According to rev-vdW-DF2, P_{S} in TiMoS₂Te₂ (P6̄m2) (1/8 substitution) has a substitution energy E_sub of 1.12 eV.
At the DFT-LDA level, MnFePtNi (P4mm) shows a DOS within ~0.4 eV of EF of 1.014 states/eV per atom and a largest local spin magnetic moment μ_spin of 2.825 μ_B.
According to r2SCAN meta-GGA, 3C-SiC (F-43m) has an atomic volume of 10.4 Å³/atom. Experimentally, it has a volume of 10.35 Å³/atom (diffraction).
According to LAK, P_{Si} (site 6 of 7) in Sn₂Ge₃Si₇ (P3m1) (P doping level: 4.76%) has a DOS within ~0.4 eV of EF of 0.116 states/eV per atom.
At the DFT-LDA level, Ta₂Se₃S₂ (C2/m) (remark: doubtful: it includes the strain energy of another functional's geometry) shows an energy relative to the composition-weighted average of Ta₂S₅ and Ta₂Se₅ in their C2/m forms of 15.94 meV/atom.
At the DFT-LDA level, the (0001) surface of beta-Ge3N4 (P63/m) (7.7 Å film) (remark: doubtful: it includes the strain energy of another functional's geometry) shows a surface energy per unit area of 2.33 J m-2.
According to DFT (PBEsol), the (010) facet of PdSe₂ (Pa3̄) (slab thickness = 12.5 Å) has a mean nearest-neighbour (NN) spacing of 2.461 Å, a slab thickness d between the centres of the outermost atoms of 10.85 Å and a shortest nearest-neighbor distance of 2.402 Å.
According to MS2, neutral Ru_{Pt} in Ru₂Pt (R32) (in the platinum-rich limit, using a cell of 24 atoms) (remark: doubtful: it includes the strain energy of another functional's geometry) has a ΔEf of -0.32 eV.
At the r2SCAN meta-GGA level, La₂YH₆F₃ (R3̄m) shows a heat of formation of -1.82 eV atom⁻¹.
At the DFT (PBEsol) level, Sn₃Ge₅ (P4̄3m) shows an atomic volume of 27.4 Å³/atom.
At the DFT (PBE) level, an isolated sheet of Sc₂Sb₂SeS₂Te₃ (remark: doubtful: it includes the strain energy of another functional's geometry) shows a mixing enthalpy ΔH_mix with respect to Sc₂Sb₂Se₃Te₃ and Sc₂Sb₂S₃Te₃ in the same 2D structure of -7.672 meV/atom.
At the r2SCAN+SOC level, the (110) facet of PbBi (P4/mmm) (slab thickness = 12.5 Å) shows a calculated electronic band gap of 0.00 eV.
According to r2SCAN+D3(BJ), neutral Gaᵢ in GaAl₄As₄Sb (R3m) (supercell of 40 atoms) has a calculated largest eigenvalue gap in the neighborhood of the Fermi level of 0.995 eV and a calculated energy separation between the highest filled and lowest empty states of 0.000 eV.
According to DFT (PBE), SiSn (Cm) has a heat of formation of 0.15 eV atom⁻¹.
According to rev-vdW-DF2, a neutral Si vacancy in MoMn2Si (Fm-3m) (32-atom cell) has a net spin magnetic moment per cell of 3.843 μ_B and a largest local spin magnetic moment μ_spin of 0.381 μ_B.
At the optB86b-vdW level, Mo substituting for Ta (site 2 of 2) in ZrTa4C5 (C2/m) (1 in 12) (remark: doubtful: it includes the strain energy of another functional's geometry) shows a substitution energy E_sub of 1.48 eV.